DFT results

Q: What does rigid-ion Morse (force field) give for ZrGe3O8 [C222] (under biaxial strain of -2% in the (100) plane)?
A: The mean atomic volume is 11.0 Å3/atom.

Task: estimate the MACE-MPA-0 (machine-learned potential) result for AlNO4 [P3221].
Answer: mean atomic volume 10.3 Å3/atom

Task: estimate the MACE-MPA-0 (machine-learned potential) result for orthorhombic NiSi [Pnma] (under biaxial strain of +2.4% in the (001) plane).
Answer: mean atomic volume 12.3 Å3/atom
In the lab, unstrained NiSi (Pnma) shows a volume of 12.15 Å³/atom (diffraction).

Task: estimate the DFT-PBE result for In4Ga4Se6TeS [Amm2].
Answer: mean atomic volume 27.0 Å3/atom

Q: What does rev-vdW-DF2 give for In2Al2N3Sb [P3m1] (at a pressure of 1 GPa)?
A: The mean atomic volume is 16.5 Å3/atom.

Task: estimate the MACE-MPA-0+D3(BJ) (machine-learned potential) result for SnSi7C8 [P3m1].
Answer: mean atomic volume 11.0 Å3/atom

Task: estimate the DFT-PBE result for cubic perovskite AlBiO3.
Answer: mean atomic volume 10.9 Å3/atom

Task: estimate the r2SCAN+D3(BJ) result for YbSi [Cmcm].
Answer: mean atomic volume 22.4 Å3/atom

Q: What does DFT (r2SCAN) give for indium aluminum nitride (In3AlN4) [Pm] (under biaxial strain of -3% in the (001) plane)?
A: The mean atomic volume is 13.7 Å3/atom.

Task: estimate the SevenNet-0 (machine-learned potential) result for tin oxide (Sn6O) [P-31m].
Answer: mean atomic volume 23.4 Å3/atom

Q: What does DFT (r2SCAN) give for cesium lithium zinc fluoride (CsLiZnF4) [P4/mmm] (at a pressure of 4 GPa)?
A: The mean atomic volume is 14.8 Å3/atom.

Task: estimate the DFT (r2SCAN) result for Al2Ga4P3As3 [P1] (-3% uniaxial deformation along [010]).
Answer: mean atomic volume 21.2 Å3/atom

Q: What does DFT-PBE give for hafnium zirconium oxide (HfZrO4) [P-4m2]?
A: The mean atomic volume is 11.4 Å3/atom.

Q: What does DFT-PBE give for intermetallic TaMo [Cmmm] (under biaxial strain of +1.5% in the (100) plane)?
A: The mean atomic volume is 17.2 Å3/atom.

Task: estimate the DFT-PBE result for lithium titanium molybdenum oxide (Li2TiMoO6) [P4/mmm].
Answer: mean atomic volume 11.5 Å3/atom

Q: What does DFT (r2SCAN) give for scandium indium nitride (ScInN2) [P3m1] (under biaxial strain of -3% in the (0001) plane)?
A: The mean atomic volume is 14.5 Å3/atom.

Q: What does AM05 give for simple cubic Si?
A: The mean atomic volume is 15.7 Å3/atom.
Experiment gives Si (Fd-3m) a volume of 20.02 Å³/atom (300 K, diffraction).

Q: What does DFT-PBEsol give for vanadium zirconium nitride (VZr7N8) [P-3m1]?
A: The mean atomic volume is 11.9 Å3/atom.

Q: What does DFT-PBE give for magnesium zinc oxide (Mg2ZnO3) [P-3m1] (+1% uniaxial deformation along [0001])?
A: The mean atomic volume is 9.8 Å3/atom.

Q: What does DFT-PBE give for cobalt silver silicide (CoAgSi2) [Pmn21]?
A: The mean atomic volume is 15.2 Å3/atom.

Task: estimate the SCAN result for SiGe [P63mc] (under biaxial strain of -3% in the (11-20) plane).
Answer: mean atomic volume 20.4 Å3/atom

Q: What does MACE-MPA-0+D3(BJ) (machine-learned potential) give for cubic CdTe?
A: The mean atomic volume is 35.1 Å3/atom.
In experiments on it, the volume is 34.01 Å³/atom (diffraction).

Q: What does PET-MAD-S 1.6 (machine-learned potential) give for K2SnBr6 [P4/mnc]?
A: The mean atomic volume is 33.0 Å3/atom.

Task: estimate the DFT (r2SCAN) result for HfTi4C2N3 [R3m] (-1% biaxial strain in the (0001) plane).
Answer: mean atomic volume 10.1 Å3/atom

Task: estimate the PET-MAD-S 1.6 (machine-learned potential) result for kesterite-type Cu2ZnSnS4.
Answer: mean atomic volume 19.9 Å3/atom
In experiments on it, the volume is 20.02 Å³/atom (293 K, diffraction).

Task: estimate the PET-MAD-S 1.6 (machine-learned potential) result for sodium lithium fluoride (Na3Li2F5) [R-3m] (+1.5% uniaxial deformation along [0001]).
Answer: mean atomic volume 10.6 Å3/atom

Q: What does optB88-vdW give for tetragonal perovskite PbTiO3 (under biaxial strain of -1% in the (110) plane)?
A: The mean atomic volume is 12.8 Å3/atom.
In the lab, unstrained PbTiO3 (P4mm) shows a volume of 12.66 Å³/atom (90 K, diffraction).

Task: estimate the PET-OMat-S (machine-learned potential) result for mercury magnesium telluride (Hg2MgTe3) [Imm2].
Answer: mean atomic volume 36.0 Å3/atom

Task: estimate the revTPSS result for MgIn [P4/mmm].
Answer: mean atomic volume 22.4 Å3/atom
Experimentally, it has a volume of 23.03 Å³/atom (diffraction).

Task: estimate the revPBE result for magnesium scandium carbide (MgSc2C2) [P-3m1].
Answer: mean atomic volume 13.8 Å3/atom

Q: What does DFT-PBEsol give for SrCuOTe [Cmcm]?
A: The mean atomic volume is 22.3 Å3/atom.

Task: estimate the DFT-PBEsol result for lithium nickel hydride (Li2NiH4) [I4/mmm].
Answer: mean atomic volume 8.0 Å3/atom